DFT results

We ran LDA on a film, in (11-20) orientation, of ZrB2 (approximately 9 Å thick, with Nb on the outermost Zr sites) and found that its average nearest-neighbor distance is 1.999 Å, its thickness between the outermost atoms is 7.715 Å and its substituent–host NN distance in the slab is 2.432 Å.
We ran PBE on a (100)-oriented surface of Al2NiTi in I4/mmm (t_film = 4.3 Å) and found that its vacuum work function is 4.21 eV.
When W2CuLi2O8 (P-1) is measured, the ordered moment is 0.65 μB (for Cu, 1.5 K, neutron powder diffraction). We ran r²SCAN on W2CuLi2O8 in P-1 and found that its maximum atom-resolved spin moment is 0.668 μB.
When a sheet of Mo2S3Se in C2/m (1 layer) is calculated with PBE+D3(BJ) (remark: doubtful), the E_vac − E_CBM is 4.22 eV.
When a (0001)-oriented surface of Co2Ru in P-3m1 (t_film = 18.3 Å) is calculated with PBE (remark: not the ground state), the density of states at the Fermi energy is 1.347 states/eV per atom, the degree of spin polarisation around E_F is -23.19 % and the maximum atom-resolved spin moment is 1.538 μB.
When the (100) surface of MoAs2 in C2/m (15.8 Å film) is calculated with r²SCAN (remark: doubtful: it includes the strain energy of another functional's geometry), the specific surface energy is 1.18 J/m².
When a (110)-oriented surface of L10 PtCo (t_film = 7.5 Å) is calculated with PBE (remark: doubtful), the degree of spin polarisation around E_F is -65.72 %.
We ran PBE on a (11-20)-oriented surface of HfSiC2 in R3m (t_film = 5.0 Å) and found that its specific surface energy is 1.74 J/m².
When a (010)-oriented surface of GaIn2 in Fmmm (t_film = 9.5 Å) is calculated with PBEsol, the vacuum work function is 3.99 eV.
When a neutral vacant gallium site in AlGaMgO4 in Imma (28-atom host supercell) is calculated with PBEsol, the mean outward displacement of first-shell atoms from the defect site is 0.167 Å and the maximum atomic displacement in the host lattice is 0.190 Å.
When a (11-20)-oriented surface of ZnBeO2 in P3m1 (t_film = 4.5 Å) is calculated with PBE, the E_vac − E_CBM is 3.55 eV.
We ran PBEsol on a (10-10)-oriented surface of NiPd in P-3m1 (t_film = 9.2 Å) and found that its net magnetic moment μ is 0.50 μB per atom.
We ran rev-vdW-DF2 on a 2D sheet of MgCl2 in Pmma (2-layer slab) and found that its E_vac − E_CBM is 3.34 eV.
Measurements on Co (Fm-3m) find a mean surface energy of 2.282 J/m² (high temperature, near melting point). We ran PBE on a (111)-oriented surface of fcc Co (t_film = 6.0 Å) (remark: doubtful: it includes the strain energy of another functional's geometry) and found that its specific surface energy is 2.13 J/m².
When AgLi in P4/mmm is calculated with PBE, the intraband plasma frequency ω_p (isotropic average) is 7.391 eV, the Drude plasma frequency for light polarized in the basal plane is 7.383 eV, the Drude plasma energy ħω_p along the c axis is 7.406 eV, the product of resistivity and electron mean free path, averaged over directions is 9.997 10⁻¹⁶ Ω m², the (ρλ)_ab is 10.04 10⁻¹⁶ Ω m² and the c-axis resistivity scaling figure of merit (ρ_0λ) is 9.908 10⁻¹⁶ Ω m².
We ran AM05 on a titanium-for-vanadium substitution (6-fold site) in AlV2O4 in Imma (1/8 substitution) and found that its electronic density of states near the Fermi level (within about 0.4 eV) is 0.529 states/eV per atom, its degree of spin polarisation around E_F is 81.42 %, its cell spin magnetic moment is 18.81 μB and its maximum atom-resolved spin moment is 2.310 μB.